Calculated properties

| compound | space group | system | method | remark | result | expt. |
|---|---|---|---|---|---|---|
| FeCo3Ni2 | Amm2 | - | PET-OMat-S (machine-learned potential) | - | lowest optical phonon at the zone centre (negative if imaginary) 120.4 cm⁻¹ | - |
| TaSSe | - | sheet, +3% uniaxial strain along a shortest lattice vector | DFT-r2SCAN | - | lowest optical phonon at the zone centre (negative if imaginary) 157.2 cm⁻¹ | - |
| tetragonal Sc₃PtMn₂ | No. 123 | - | DFT-HSE06 | - | lowest optical phonon at the zone centre (negative if imaginary) 85.52 cm⁻¹ | - |
| Co2NiGeSi2 | P4/mmm | - | MACE-MPA-0 (machine-learned potential) | - | lowest optical phonon at the zone centre (negative if imaginary) 54.38 cm⁻¹ | - |
| orthorhombic PbMg₂ZnTe₄ | No. 25 | - | PET-OMat-S (machine-learned potential) | - | lowest optical phonon at the zone centre (negative if imaginary) 22.49 cm⁻¹ | - |
| orthorhombic AuS₂I | No. 20 | - | rev-vdW-DF2 | - | lowest optical phonon at the zone centre (negative if imaginary) 25.27 cm⁻¹ | - |
| orthorhombic Zr₅In₃ | No. 65 | - | PET-OMAD-S (machine-learned potential) | - | lowest optical phonon at the zone centre (negative if imaginary) 88.67 cm⁻¹ | - |
| MnCo4Fe4 | I4/mmm | - | DFT-r2SCAN | doubtful: it relaxed to a cell whose proportions differ from the given one's by over 8% | lowest optical phonon at the zone centre (negative if imaginary) 47.34 cm⁻¹ | - |
| tetragonal TaCo₄Ge₆ | No. 121 | - | PET-OMat-S (machine-learned potential) | - | lowest optical phonon at the zone centre (negative if imaginary) 41.56 cm⁻¹ | - |
| RbMg3CdP3 | Pmm2 | - | DFT-PBEsol | - | lowest optical phonon at the zone centre (negative if imaginary) 38.11 cm⁻¹; mean electronic relative permittivity 7.601; long-wavelength refractive index (mean over directions) 2.757 | - |
| tetragonal ordered BeSn₀.₅Ge₀.₅Sb₂ | No. 82 | - | MACE-MPA-0 (machine-learned potential) | - | lowest optical phonon at the zone centre (negative if imaginary) 61.70 cm⁻¹ | - |
| BaRa2In3Si3H3 | R3 | - | PET-MAD-S 1.6 (machine-learned potential) | - | lowest optical phonon at the zone centre (negative if imaginary) 50.14 cm⁻¹ | - |
| cubic UV₂ | No. 227 | +4.5% [001] uniaxial strain | DFT-r2SCAN | - | lowest optical phonon at the zone centre (negative if imaginary) 78.24 cm⁻¹ | - |
| orthorhombic Tl₂PdO₂ | No. 71 | - | DFT (LDA) | - | lowest optical phonon at the zone centre (negative if imaginary) -40.16 cm⁻¹ | - |
| cubic Sr₂LuFeO₆ | No. 225 | - | DFT-PBEsol | - | lowest optical phonon at the zone centre (negative if imaginary) -122.2 cm⁻¹ | - |
| tetragonal NaBaCdAs | No. 129 | - | DFT-PBEsol | - | lowest optical phonon at the zone centre (negative if imaginary) 30.67 cm⁻¹ | - |
| Na2Ge2Se5 | P21/c | - | MACE-MPA-0 (machine-learned potential) | - | lowest optical phonon at the zone centre (negative if imaginary) 15.39 cm⁻¹ | - |
| orthorhombic ordered Sc₀.₂Al₀.₈N | No. 44 | - | DFT-PBEsol | - | lowest optical phonon at the zone centre (negative if imaginary) 156.2 cm⁻¹; mean electronic relative permittivity 5.265; long-wavelength refractive index (mean over directions) 2.295 | Sc0.2Al0.8N (wurtzite, P63mc): refractive index 2.124 (film, at 1550 nm, in the basal plane, prism coupling) |
| triclinic C₁₈H₁₂Br₄ | No. 2 | external pressure of 8 GPa | MACE-MPA-0+D3(BJ) (machine-learned potential) | doubtful: it relaxed to a cell whose proportions differ from the given one's by over 8% | lowest optical phonon at the zone centre (negative if imaginary) 45.17 cm⁻¹ | - |
| In6GaBi | P4/mmm | - | DFT-PBEsol | - | lowest optical phonon at the zone centre (negative if imaginary) 23.41 cm⁻¹ | - |
| triclinic C₁₄H₁₄N₄O₄ | No. 2 | external pressure of 2 GPa | PET-MAD-S 1.6+D3(BJ) (machine-learned potential) | - | lowest optical phonon at the zone centre (negative if imaginary) 91.52 cm⁻¹ | - |
| tetragonal Zr₆IrCo | No. 139 | - | MACE-MPA-0 (machine-learned potential) | - | lowest optical phonon at the zone centre (negative if imaginary) 68.61 cm⁻¹ | - |
| orthorhombic Ag₂ZrSSe₂ | No. 36 | - | PET-OMAD-S (machine-learned potential) | - | lowest optical phonon at the zone centre (negative if imaginary) 33.05 cm⁻¹ | - |
| rhombohedral BaIn₂SnO₆ | No. 148 | - | SevenNet-0 (machine-learned potential) | - | lowest optical phonon at the zone centre (negative if imaginary) 70.25 cm⁻¹ | - |